[r2SCAN] TiVMn2B2 (Fmm2), [010], [100] shear strain component = +3%: density of states within about 0.2 eV of the Fermi level = 0.615 states/eV per atom, spin polarisation near the Fermi level = 0.33 %, largest spin moment on one atom = 1.924 μB
[PET-OMat-S (machine-learned potential)] LaFeAl2O6 (Fm-3m) (remark: not the ground state; without LO-TO splitting): highest zone-center phonon frequency = 792 cm-1
[LDA] Y3TiO6 (P-62m), +0.75% biaxial strain in the (0001) plane: density of states within about 0.2 eV of the Fermi level = 0.467 states/eV per atom, spin polarisation near the Fermi level = 64.92 %, largest spin moment on one atom = 0.638 μB
[HSEsol] Sn3V2O8, free-standing 2D crystal: computed smallest direct gap = 3.153 eV
[PBEsol] Rh2NiCu2Al5 (C2/m), -0.8% uniaxial strain along [010]: density of states within about 0.2 eV of the Fermi level = 0.310 states/eV per atom, energy relative to the unstrained cell = 0.620 meV/atom, uniaxial stress, positive in tension = -1.759 GPa
[PBEsol] Mo3Ru6Ni (P3m1), +1.5% [1-100] uniaxial strain: lattice constant c = 21.47 Å, density = 11.47 g/cm³, mean distance to the nearest neighbour = 2.614 Å, shortest distance from Ru to its first shell of neighbours = 2.533 Å, longest distance from Ru to its first shell of neighbours = 2.739 Å, mean transverse strain = -0.477 %
[PET-OMAD-S (machine-learned potential)] Cd4ZnO5 (R-3m), biaxially strained by -0.8% in the (0001) plane: energy relative to the unstrained cell = 1.059 meV/atom, mean in-plane stress, positive in tension = -1.748 GPa
[PBE] LiCdF3 (Pm-3m) (remark: doubtful): hole mass (harmonic mean over directions) = 0.974 m_e
[PET-OMAD-S+D3(BJ) (machine-learned potential)] TiSO5 (Pnma), [100], [001] shear strain component = +3%: energy relative to the unstrained cell = 0.123 meV/atom, shear stress = 0.681 GPa
[HSE06] Si3Ge3N8 (R3), +4.5% [0001] uniaxial strain: computed band gap = 3.91 eV
[r2SCAN] Sn2BiTaO6 (R-3): volume = 14.7 Å³/atom
[HSE06@PBE] zinc tin trioxide (R3c), biaxially strained by +2% in the (0001) plane: computed smallest direct gap = 2.586 eV; vs lab value: unstrained ZnSnO3 (R3c): band gap 3.4 eV
[SevenNet-0 (machine-learned potential)] lead zirconate titanate 50/50 (Pmm2) (remark: without LO-TO splitting): highest zone-center phonon frequency = 744 cm-1
[PBEsol] GaAl (R-3m) (remark: doubtful: the k-mesh, or the interpolation on it, may be too coarse): lattice constant c = 13.61 Å, density = 4.738 g/cm³, mean distance to the nearest neighbour = 2.832 Å, shortest distance from Al to its first shell of neighbours = 2.832 Å, longest distance from Al to its first shell of neighbours = 2.937 Å
[PBE] gallium(III) antimonide, pressure: 4 GPa: bulk modulus = 64 GPa; vs lab value: GaSb (F-43m) at ambient pressure: bulk modulus 57 GPa
[LDA] HgGeF6 (P4/mmm): volume = 17.7 Å³/atom
[PBEsol] Cd2SSe (Cm): mean electron effective mass = 0.08 m_e
[r2SCAN] manganese metal (Fm-3m) (remark: doubtful): density of states within about 0.2 eV of the Fermi level = 1.322 states/eV per atom, mean Fermi velocity = 4.303 10⁵ m/s
[PBE] MgGeSb2 (Pna21): volume = 32.4 Å³/atom
[MEAM (force field)] Mn2FeNi (P4mm), +3% [100] uniaxial strain: volume = 12.1 Å³/atom
[PBEsol] Na2ClI (R-3m): computed smallest direct gap = 3.015 eV
[PET-OMAD-S (machine-learned potential)] HfNbC2 (P4/mmm): elastic constant C44 = 123.4 GPa
[PBE] HfSi2O6 (C222), biaxially strained by -2.4% in the (100) plane: computed smallest direct gap = 5.217 eV
[r2SCAN+rVV10] SnGe2SiO8 (Pmmm) (remark: doubtful: it includes the strain energy of another functional's geometry): energy relative to the Imm2 order = 11.07 meV/atom